DFT results

TiCo2Si, (110) film, about 8 Å thick, with Rh for the outermost Co by DFT (r2SCAN) (remark: doubtful) -> near-Fermi-level density of states (DOS, window half-width ≈ 0.2 eV) 0.419 states/eV per atom, highest spin magnetic moment among all atomic sites 1.158 μ_B
InGa2Sb3 (Cmc21) by MACE-MPA-0 (machine-learned potential) -> bulk modulus B 46 GPa
cubic MgMnRhPt (F-43m, cubic) by DFT (r2SCAN) (remark: doubtful: it includes the strain energy of another functional's geometry) -> E_form -0.67 eV per atom
L12 FePd3 (Pm-3m), Sc substituting for Pd, 1 in 24 by HSE12s -> near-Fermi-level density of states (DOS, window half-width ≈ 0.4 eV) 0.380 states/eV per atom, spin polarisation of the electronic states near the Fermi level -27.77 %, net magnetic moment of the simulation cell (spin only) 34.06 μ_B, highest spin magnetic moment among all atomic sites 4.054 μ_B
Cu2Sb-type MnAlGe (P4/nmm, tetragonal), Si atom occupying an Al lattice site (Si_Al), 1 in every 8 substituted by DFT (PBEsol) -> near-Fermi-level density of states (DOS, window half-width ≈ 0.4 eV) 0.552 states/eV per atom, spin polarisation of the electronic states near the Fermi level -43.31 %, net magnetic moment of the simulation cell (spin only) 11.6 μ_B, highest spin magnetic moment among all atomic sites 1.748 μ_B
monoclinic BeCd4Se2S3 (C2, monoclinic) by DFT (r2SCAN) -> density 4.929 g/cm^3, average distance from each atom to its closest neighbor 2.360 Å, lattice parameter a 12.75 Å, unit-cell edge length b 5.814 Å, c lattice constant 9.062 Å, interaxial angle β in the conventional cell 134.4 °
tetragonal KLi2SbSe4 (I-42m, tetragonal), Br atom occupying a Se lattice site (Br_Se), 1 in every 16 substituted by DFT (PBEsol) -> calculated largest spacing between adjacent energy levels near the Fermi level 0.744 eV, calculated gap between the highest occupied and lowest unoccupied levels 0.000 eV
monoclinic W3Mo2Ge2Si8 (C2/m, monoclinic), In atom occupying a Ge lattice site (In_Ge), 1 in every 6 substituted by SevenNet-0 (machine-learned potential) -> substitution energy 1.29 eV
tetragonal Fe6AlSi (P4/mmm, tetragonal), Ga atom occupying a Si lattice site (Ga_Si), 1 in every 4 substituted by mBEEF -> near-Fermi-level density of states (DOS, window half-width ≈ 0.4 eV) 0.456 states/eV per atom, spin polarisation of the electronic states near the Fermi level -30.23 %, net magnetic moment of the simulation cell (spin only) 56.45 μ_B, highest spin magnetic moment among all atomic sites 2.505 μ_B
trigonal RbHgTlCl6 (P312, trigonal), neutral O at an interstitial site (O_i), calculated in a cell of 27 atoms by DD-PBE0 -> calculated largest spacing between adjacent energy levels near the Fermi level 4.429 eV, calculated gap between the highest occupied and lowest unoccupied levels 4.429 eV
monoclinic Zn2SiF8 (C2/m, monoclinic) by AM05 -> electron effective mass 0.51 m_0
ZnInF6 (R-3), (11-20) surface, 7.9 Å film by DFT (PBEsol) -> work function Φ 9.90 eV
(010)-oriented orthorhombic ordered Si0.5Ge0.5O2 surface (Cmmm, orthorhombic), t_film = 9.2 Å by DFT (PBEsol) -> average distance from each atom to its closest neighbor 1.801 Å, distance between the top and bottom atomic planes of the slab 8.434 Å, shortest interatomic distance 1.705 Å
triclinic Ag4Zn2Sn2S2Te5I (P1, triclinic), dopants close together by MACE-MPA-0 (machine-learned potential) -> pair interaction energy E_int (negative values indicate attraction) -0.110 eV
SrZn2P2 (P-3m1), (11-20) surface, 8.1 Å film by hybrid DFT (HSE06) -> calculated direct band gap 1.919 eV; vs lab value: bulk SrZn2P2 (P-3m1): smallest direct gap = 1.89 eV (powder, diffuse reflectance)
trigonal Ru3Co4Ge2Si2 (P3m1, trigonal), Fe atom occupying a Ru lattice site (Fe_Ru) (7-fold site), 1 in every 9 substituted by DFT (PBEsol) (remark: doubtful) -> net magnetic moment of the simulation cell (spin only) 4.817 μ_B